Computed values

[vdW-DF-cx] orthorhombic BaHgOTe (space group Cmc21): volume = 28.0 Å³/atom
[r²SCAN] cubic cadmium aluminum oxide (Cd2Al3O6) (space group I-43m): volume = 14.0 Å³/atom
[r²SCAN] rhombohedral mercury bromide (HgBr2) (space group R-3m): volume = 33.8 Å³/atom [lab value: HgBr2 (Cmc21): volume 32.73 Å³/atom (diffraction)]
[rev-vdW-DF2] rhombohedral yttrium indium selenide (YInSe2) (space group R-3m): volume = 28.2 Å³/atom
[HSE06] Cd3SiO5 (space group R3m): volume = 17.2 Å³/atom
[r2SCAN+rVV10] orthorhombic zirconium tin antimonide (Zr2SnSb3) (space group Pmc21): volume = 23.8 Å³/atom
[r2SCAN+rVV10] ThGeS (space group P4/nmm): volume = 22.4 Å³/atom [lab value: ThGeS (I4/mmm): volume 22.18 Å³/atom (diffraction)]
[r²SCAN] orthorhombic magnesium platinum germanide (MgPtGe) (space group Pnma), no spin: volume = 17.0 Å³/atom
[r²SCAN] tetragonal LiZrON (space group P4/mmm): volume = 10.6 Å³/atom
[r²SCAN] hexagonal osmium beryllium boride (Os2BeB) (space group P-6m2): volume = 10.8 Å³/atom
[PBE] LiMgIn4 (space group P4/mmm): volume = 23.9 Å³/atom
[r2SCAN+rVV10] monoclinic NaAs4O6Br (space group C2/m): volume = 16.9 Å³/atom [lab value: NaAs4O6Br (Pnma): volume 16.65 Å³/atom (diffraction)]
[r²SCAN] rhombohedral Na3HS (space group R-3c): volume = 17.3 Å³/atom
[r2SCAN+rVV10] tetragonal CsAuBrCl2 (space group I4/mmm): volume = 30.7 Å³/atom
[r²SCAN] orthorhombic strontium gallium selenide (SrGa2Se4) (space group Cccm): volume = 27.2 Å³/atom
[r2SCAN+rVV10] trigonal Ga2SiF6 (space group P-3m1): volume = 13.3 Å³/atom
[r²SCAN] monoclinic Na5Ir2(HF2)F10 (space group C2), no spin: volume = 13.0 Å³/atom
[r2SCAN+rVV10] CuTiS2 (space group R3m): volume = 16.2 Å³/atom
[r²SCAN] Pb2MoO5 (space group C2/m): volume = 17.5 Å³/atom [lab value: volume 17.19 Å³/atom (293 K, diffraction)]
[r2SCAN+rVV10] monoclinic thallium telluride (Tl2Te3) (space group C2/c): volume = 33.4 Å³/atom [lab value: Tl2Te3 (Cc): volume 32.91 Å³/atom (diffraction)]
[r²SCAN] orthorhombic yttrium rhodium hydride (YRhH3) (space group Cmcm): volume = 10.0 Å³/atom
[r²SCAN] tetragonal intermetallic MoMnRh2 (space group P4/mmm): volume = 14.2 Å³/atom
[HSE06] tetragonal strontium gold hydride (SrAuH) (space group P4/nmm): volume = 20.7 Å³/atom
[r²SCAN] Heusler LiAg2Sn (space group Fm-3m): volume = 18.1 Å³/atom [lab value: volume 17.90 Å³/atom (293 K, diffraction)]
[r²SCAN] trigonal Mg2OF2 (space group P-3m1): volume = 10.6 Å³/atom
[r2SCAN+rVV10] tetragonal yttrium magnesium ruthenium chloride (Y7Mg3Ru4Cl2) (space group P4mm): volume = 22.6 Å³/atom
[rev-vdW-DF2] triclinic ICl3 (space group P-1): volume = 30.1 Å³/atom [lab value: volume 29.24 Å³/atom (123 K, diffraction)]
[r²SCAN] cubic intermetallic PaScTc2 (space group Fm-3m): volume = 18.4 Å³/atom
[r²SCAN] monoclinic Cs2CdP2O7 (space group C2/c): volume = 15.7 Å³/atom
[r²SCAN] Rb2ThF6 (space group P-62m): volume = 17.3 Å³/atom [lab value: volume 17.29 Å³/atom (diffraction)]
[r²SCAN] trigonal cesium thallium iridium bromide (Cs2TlIrBr6) (space group P-3m1): volume = 40.7 Å³/atom
[r2SCAN+D4] monoclinic AuICl2 (space group C2/m): volume = 30.5 Å³/atom